First-principles data

crystal	space group	case	theory	volume [Å³ per atom]	experiment
rhombohedral HfWCN	R3m	P = 15 GPa	PBE	11	-
triclinic lithium bismuth vanadium oxide LiBiV4O12	P-1	P = 5 GPa	SevenNet-0 (machine-learned potential)	12	-
tetragonal Ti-W-Co-Al compound TiWCo3Al3	P-4m2	-	PET-OMat-S (machine-learned potential)	13	-
orthorhombic lanthanum manganese ruthenium silicide La4Mn3RuSi4	Pmm2	-	MACE-MPA-0 (machine-learned potential)	21	-
MgSnGe2N4	Cm	at 20 GPa	PET-MAD-S 1.6 (machine-learned potential)	12	-
Ni2GeSi	Pmn21	-	PBEsol	12	-
orthorhombic ordered Zr0.5Ti0.5O2	Pmma	+0.75% [010] uniaxial strain	rigid-ion Morse (force field)	13	-
trigonal zirconium molybdenum tungsten nitride Zr3Mo2WN6	P3m1	-	PBEsol	11	-
tetragonal Ruddlesden–Popper La4Ni3O10	-	-	PBEsol	12	La4Ni3O10 (Cmce): volume = 12.16 Å³/atom (diffraction)
tetragonal lead zirconium oxide PbZrO3	P4mm	biaxially strained by -2% in the (001) plane	PBEsol	14	unstrained PbZrO3 (Pbam): volume = 14.25 Å³/atom (300 K, diffraction)
tetragonal ordered HgS0.5Te0.5	P-4m2	biaxially strained by -1% in the (001) plane	MACE-MPA-0 (machine-learned potential)	32	-
MgHgS2	P4/mmm	-	r2SCAN	20	-
wurtzite AlAs	-	-	MACE-MPA-0 (machine-learned potential)	24	AlAs (F-43m): volume = 22.67 Å³/atom (diffraction)
rock-salt TiN	Fm-3m	+0.8% biaxial strain in the (111) plane	GFN1-xTB (tight binding)	9	unstrained TiN (Fm-3m): volume = 9.51 Å³/atom (diffraction)
HfN	P63/mmc	started as P63/mmc	PBEsol	11	HfN (Fm-3m): volume = 11.53 Å³/atom (diffraction)
ZnCdBi4O12	Pm	+0.8% biaxial strain in the (100) plane	PET-OMat-S+D3(BJ) (machine-learned potential)	14	-
monoclinic strontium hafnium ruthenium silicide SrHfRu4Si4	C2/m	biaxially strained by -0.8% in the (010) plane	PET-MAD-S 1.6 (machine-learned potential)	16	-
perovskite KMgF3	Pm-3m	-	PBEsol	13	volume = 12.70 Å³/atom (diffraction)
PbGeS2	Pmc21	-	rev-vdW-DF2	23	-
tetragonal Ti-W-Ru compound TiWRu2	P4/mmm	-	PBE	15	-
cubic rubidium tungsten oxide RbWO3	Pm-3m	-	PBE	13	-
hexagonal La-Au-In compound LaAuIn	P-62m	-	r2SCAN	25	volume = 24.79 Å³/atom (diffraction)
trigonal Au-Cu-Sn-Bi compound AuCuSnBi	P3m1	-	PBE	23	-
monoclinic HfZr2SiO8	C2/m	-1% [100] uniaxial strain	PET-OMat-S+D3(BJ) (machine-learned potential)	11	-